First-principles data

Q: What does DFT-PBEsol give for intermetallic CrRu<sub>3</sub> (space group Imm2, #44)?
A: The volume is 12.9 Å³ per atom.

Q: What does DFT-PBEsol give for Ga<sub>5</sub>P<sub>3</sub>Se<sub>3</sub> (space group Pmm2, #25)?
A: The mean electron effective mass is 0.20 electron masses.

Task: estimate the PET-OMAD-S (machine-learned potential) result for akimotoite (MgSiO3) (space group R-3).
Answer: volume 8.8 Å³ per atom
In the lab, it shows a volume of 8.75 Å³/atom (diffraction).

Task: estimate the LAK result for SrPbSn<sub>2</sub>O<sub>6</sub> (strontium lead tin oxide) (space group I-42m, #121) (+3% (100) biaxial strain).
Answer: hole mass (harmonic mean over directions) 1.366 m_e, median energy of the optical transitions 7.375 eV, energy relative to the unstrained cell 21.79 meV/atom and mean in-plane stress, positive in tension 8.096 GPa

Q: What does DFT-r2SCAN give for AlSn2TaO6 (space group Fm-3m)?
A: The formation energy is -2.30 eV per atom.

Q: What does DFT-PBEsol give for cubic GaMn<sub>3</sub> (space group Fm-3m, #225) (+3% (111) biaxial strain, out-of-plane dimension fixed)?
A: The density of states within about 0.2 eV of the Fermi level is 1.025 states/eV per atom, the mean Fermi velocity is 1.552 10⁵ m/s, the largest spin moment on one atom is 2.923 μB, the magnetocrystalline anisotropy (positive for an easy axis) is -0.009 meV/atom, the magnetocrystalline anisotropy per volume (positive for an easy axis) is -0.113 MJ/m³ and the orbital moment of the most magnetic element is 0.024 μB.
As measured, unstrained GaMn3 (D0_22, I4/mmm) has an ordered moment of 3.29 μB (for Mn, 2b site, total magnitude, tilted 21 deg from c-axis, neutron diffraction) and a magnetic anisotropy constant of 1 MJ/m³ (298 K).

Q: What does MACE-MPA-0 (machine-learned potential) give for intermetallic MnCo<sub>2</sub>Zn (space group R-3m, #166) (remark: not the ground state)?
A: The shear modulus (Hill average) is 69.40 GPa, the Young's modulus (Hill average) is 181.8 GPa, the highest zone-centre vibration of the computed cell is 251.7 cm⁻¹, the Poisson's ratio (Hill average) is 0.310, the longitudinal speed of sound in a polycrystal is 5.494 km/s and the transverse speed of sound in a polycrystal is 2.884 km/s.

Q: What does DFT-r2SCAN give for Ir<sub>8</sub>Te<sub>5</sub>S<sub>7</sub> (space group P1, #1) (-2.4% (001) biaxial strain)?
A: The longest distance from Te to its first shell of neighbours is 2.676 Å and the strain normal to the (001) plane is 1.625 %.

Q: What does DFT-PBEsol give for KNaSr<sub>2</sub>Cl<sub>6</sub> (potassium sodium strontium chloride) (space group R3, #146) (-1.6% (10-10) biaxial strain)?
A: The energy relative to the unstrained cell is 1.510 meV/atom and the mean in-plane stress, positive in tension is -0.421 GPa.

Q: What does SCAN+rVV10 give for Zr<sub>2</sub>V<sub>2</sub>C<sub>3</sub> (zirconium vanadium carbide) (space group R3m, #160)?
A: The density of states within about 0.2 eV of the Fermi level is 0.470 states/eV per atom.

Q: What does DFT-PBEsol give for CdCu<sub>2</sub>SiS<sub>2</sub>Se<sub>2</sub> (space group Fmm2, #42)?
A: The hole mass (harmonic mean over directions) is 0.386 m_e, the shear modulus (Hill average) is 27.44 GPa, the Young's modulus (Hill average) is 73.51 GPa, the Poisson's ratio (Hill average) is 0.340 and the longitudinal speed of sound in a polycrystal is 4.750 km/s.

Task: estimate the SCAN+rVV10 result for MnInGe (space group I4mm).
Answer: volume 18.1 Å³ per atom

Q: What does DFT-PBEsol give for In4Ga3P3As4 (space group R3m) (at 6 GPa) (remark: doubtful: the gap is so narrow that the bands may be inverted)?
A: The hole mass (harmonic mean over directions) is 0.101 m_e.

Task: estimate the DFT-PBEsol result for FeSb2O6 (space group P312).
Answer: density of states within about 0.4 eV of the Fermi level 0.317 states/eV per atom, spin polarisation near the Fermi level -74.08 %, largest spin moment on one atom 3.677 μB and energy relative to the P-31m order with 67% unlike pairs -20.36 meV/atom

Q: What does DFT-PBEsol give for BaY2FeO6 (space group R-3) (remark: doubtful)?
A: The volume is 14.1 Å³ per atom.

Task: estimate the DFT-r2SCAN result for Cd<sub>3</sub>ZnS<sub>4</sub> (cadmium zinc sulfide) (space group C2/m, #12).
Answer: mean distance from the S site to its 6 nearest neighbours 2.685 Å

Q: What does DFT-r2SCAN give for intermetallic Ag<sub>2</sub>Ni (space group P-3m1, #164)?
A: The density is 10.12 g/cm³, the mean distance to the nearest neighbour is 2.669 Å, the lattice constant a is 2.783 Å, the lattice constant c is 6.715 Å and the mean distance from the Ag site to its 12 nearest neighbours is 2.791 Å.

Q: What does HSE06+BSE give for ZnGaF<sub>5</sub> (zinc gallium fluoride) (space group Immm, #71)?
A: The binding energy of the lowest direct exciton is 1.343 eV and the refractive index at 589 nm with excitons is 1.530.

Q: What does MACE-MPA-0 (machine-learned potential) give for CN (space group Pnnm)?
A: The shear modulus (Hill average) is 238.3 GPa, the Young's modulus (Hill average) is 558.1 GPa, the Poisson's ratio (Hill average) is 0.171, the longitudinal speed of sound in a polycrystal is 13.22 km/s, the transverse speed of sound in a polycrystal is 8.326 km/s and the elastic Debye temperature is 1478 K.

Task: estimate the DFT-PBEsol result for V<sub>2</sub>CsS<sub>2</sub>O (space group P4/mmm, #123).
Answer: net magnetic moment 0.00 μB per atom

Q: What does PET-OMat-S (machine-learned potential) give for intermetallic Ni<sub>3</sub>Ag<sub>2</sub>Ga (space group Cmmm, #65)?
A: The formation energy is 0.00 eV per atom.

Task: estimate the GW (G₀W₀@PBE) result for Ga<sub>4</sub>AlAs<sub>5</sub> (gallium aluminum arsenide) (space group I-4, #82) (+1.5% (001) biaxial strain).
Answer: calculated band gap 1.30 eV
Experiment gives Al0.2Ga0.8As (alloy, F-43m) a band gap of 1.76 eV (film, low temperature, -400 mV bias, photocurrent onset).

Q: What does DFT-HSE06 give for MoOBrCl<sub>3</sub> (space group P1, #1)?
A: The calculated band gap is 1.73 eV.

Q: What does DFT-r2SCAN give for WMoPt2 (space group P4/mmm)?
A: The elastic constant C33 is 492.6 GPa, the elastic constant C44 is 191.2 GPa, the Poisson's ratio (Hill average) is 0.285, the longitudinal speed of sound in a polycrystal is 5.295 km/s, the transverse speed of sound in a polycrystal is 2.903 km/s and the elastic Debye temperature is 388.4 K.